orthorhombic MoRuCoSi3 (space group Pmm2, No. 25) was studied in HSE06, where its mean atomic volume equals 14 Å3/atom.
Within SevenNet-0 (machine-learned potential), rhombohedral ordered Mg0.4Cd0.6Se0.6Te0.4 (space group R3m, No. 160) (-3.6% uniaxial strain along [0001]) is found to have a strain energy Es of 6.000 meV atom⁻¹ and a uniaxial tensile stress (negative in compression) of -1.678 GPa.
orthorhombic Mg3S2Se (space group Immm, No. 71) was studied in PBEsol, where its heat of formation equals -1.4 eV/atom.
monoclinic ordered GeS0.5Te0.5 (space group Cm, No. 8) (-0.5% biaxial strain in the (001) plane) was studied in r2SCAN (remark: doubtful: it relaxed to a cell whose proportions differ from the given one's by over 8%), where its mean atomic volume equals 25 Å3/atom.
tetragonal ordered BeSn0.5Ge0.5P2 (space group I-4, No. 82) (-1% biaxial strain in the (001) plane) was studied in r2SCAN, where its mean atomic volume equals 18 Å3/atom.
tetragonal ordered Hf0.5Ti0.5GeO4 (space group I-4, No. 82) was studied in r²SCAN+D3(BJ)-ATM, where its computed band gap equals 3.0 eV.
monoclinic ordered CuGaS0.5Te1.5 (space group C2, No. 5) (+2% biaxial strain in the (001) plane) was studied in DSH+SOC, where its computed band gap equals 1.5 eV.
tetragonal SrTiPt2In (space group I-4m2, No. 119) was studied in PBEsol, where its incompressibility equals 107 GPa.
Within PBEsol, trigonal La2CN2O2 (space group P-3m1, No. 164) is found to have a G_Hill of 23.06 GPa, an E_VRH of 64.52 GPa, a second-order elastic constant C11 of 162.8 GPa, a second-order elastic constant C12 of 77.65 GPa and a second-order elastic constant C13 of 76.31 GPa.
tetragonal Sr2MnSeO6 (space group I4/m, No. 87) was studied in PBEsol (remark: not the ground state), where its second-order elastic constant C44 equals 22.66 GPa, its maximum atom-resolved spin moment equals 2.562 Bohr magnetons, its isotropic Poisson ratio (VRH) equals 0.361, its speed of sound (longitudinal, polycrystalline) equals 6.382 km/s, its vt (polycrystal) equals 2.976 km/s and its Debye temperature ΘD from the average sound velocity equals 440.0 K.
monoclinic ordered ZnS0.5Se0.25Te0.25 (space group Pm, No. 6) was studied in WC (remark: doubtful: it includes the strain energy of another functional's geometry), where its heat of formation equals -0.6 eV/atom.
rhombohedral LuZnPO (space group R-3m, No. 166) (-2.4% uniaxial strain along [1-100], other dimensions held) was studied in r2SCAN, where its lowest q = 0 optical phonon frequency ν_opt (minus sign if imaginary) equals 83.16 cm^-1.
Within r²SCAN+D4, orthorhombic P (space group Amm2, No. 38) (+2% biaxial strain in the (001) plane) is found to have a mean atomic volume of 22 Å3/atom. Measurements on unstrained P (Cmce) find a volume of 19.03 Å³/atom (293 K, diffraction).
Within HSE06, trigonal SrCuO6I (space group P312, No. 149) (+1.5% uniaxial strain along [1-100], other dimensions held) (remark: doubtful: two programs disagree under PBEsol) is found to have a strain energy Es of 1.944 meV atom⁻¹ and a uniaxial tensile stress (negative in compression) of 3.048 GPa.
TiIrPt2 (space group P4/mmm) was studied in r2SCAN, where its density of electronic states g(E) within roughly 0.2 eV on either side of the Fermi level equals 0.553 states/eV per atom, its mean Fermi speed equals 4.126 10⁵ m/s, its Drude ħω_p (rms average over x, y and z) equals 4.632 eV, its in-plane Drude plasma frequency equals 4.378 eV, its Drude plasma frequency for light polarized along c equals 5.103 eV and its ρ0λ averaged over transport directions equals 11.19 10⁻¹⁶ Ω m².
rhombohedral Sn3SeS5 (space group R3, No. 146) (-2.25% uniaxial strain along [11-20]) was studied in r²SCAN+D3(BJ), where its avg. transverse strain εT equals 0.608 %.
tetragonal Hf3FeAl4 (space group P4/mmm, No. 123) was studied in PBEsol, where its ρ equals 8.818 g/cm^3, its average nearest-neighbor distance ⟨dNN⟩ equals 2.762 Å, its lattice constant a equals 2.952 Å, its unit-cell parameter c equals 15.11 Å and its mean distance d_avg of the 14 nearest atoms from the Hf site equals 3.084 Å.
Within r2SCAN, HgZn3S2Se2 (space group Cmm2) is found to have a mean atomic volume of 23 Å3/atom.
Within MS-B86bl, rhombohedral RbCrSe2 (space group R3m, No. 160) is found to have a maximum atom-resolved spin moment of 3.140 Bohr magnetons.
tetragonal PtCu2Al (space group I-4m2, No. 119) was studied in HSE06, where its heat of formation equals -0.6 eV/atom.
orthorhombic LaZn4In (space group Cmmm, No. 65) (on the lattice of LaCu4In) was studied in r2SCAN, where its average nearest-neighbor distance ⟨dNN⟩ equals 2.652 Å and its average distance from the Zn site to the atoms in its nearest-neighbour shell equals 2.714 Å.
Within PBEsol, beta-Y2Si2O7 (space group C2/m) (+1.5% biaxial strain in the (100) plane) is found to have a lowest q = 0 optical phonon frequency ν_opt (minus sign if imaginary) of 112.7 cm^-1, an ε∞ (isotropic average) of 3.273 and a long-wavelength index of refraction (isotropic average) of 1.809. In experiments on unstrained Y2Si2O7 (phase not stated), the refractive index is 1.738 (at 589 nm, middle principal value).
ScCuS2 (space group P-421m) was studied in evGW0@r²SCAN, where its computed direct gap Eg,dir equals 1.882 eV. In the lab, ScCuS2 (P3m1) shows a smallest direct gap of 2.3 eV (optical absorption).
CsCl-type BaTe was studied in r2SCAN (remark: doubtful: two programs disagree under PBEsol), where its directionally averaged lattice thermal conductivity κL at room temperature equals 1.693 W m⁻¹ K⁻¹ and its mean phonon thermal conductivity κph at room temperature, excluding phonon-isotope scattering equals 1.700 W m⁻¹ K⁻¹.
rhombohedral MgCu2Zn2O5 (space group R3m, No. 160) was studied in PBEsol, where its heat of formation equals -1.2 eV/atom.
tetragonal MgZr3Ti2 (space group P4/mmm, No. 123) was studied in HSE06, where its heat of formation equals 0.0 eV/atom.
rhombohedral TaS2 (space group R-3m, No. 166) (-0.8% uniaxial strain along [1-100]) was studied in LDA (remark: without LO-TO splitting), where its ω_max(Γ) equals 385 cm^-1. Experimentally, unstrained TaS2 (2H, P63/mmc) has a highest zone-centre phonon of 400 cm⁻¹ (Raman spectroscopy).
Within GLLB-SC, trigonal In2AlN3 (space group P3m1, No. 156) (-1% uniaxial strain along [0001]) is found to have a computed direct gap Eg,dir of 1.199 eV.
Within PET-OMAD-S (machine-learned potential), HfZrO4 (space group P21/m) is found to have a G_Hill of 78.31 GPa, an E_VRH of 202.3 GPa, an isotropic Poisson ratio (VRH) of 0.291, a speed of sound (longitudinal, polycrystalline) of 5.755 km/s, a vt (polycrystal) of 3.122 km/s and a Debye temperature ΘD from the average sound velocity of 459.5 K.
Within HISS, fcc Zn is found to have a computed band gap of 0.0 eV. Experiment gives Zn (P63/mmc) a band gap of 0 eV (a metal, no gap).
Within optB86b-vdW, monoclinic Ba4RhAsBr2 (space group P2/m, No. 10) is found to have a mean atomic volume of 36 Å3/atom.
tetragonal TiTaCu (space group P4/nmm, No. 129) (at 6 GPa) was studied in PBEsol, where its lowest q = 0 optical phonon frequency ν_opt (minus sign if imaginary) equals 103.5 cm^-1.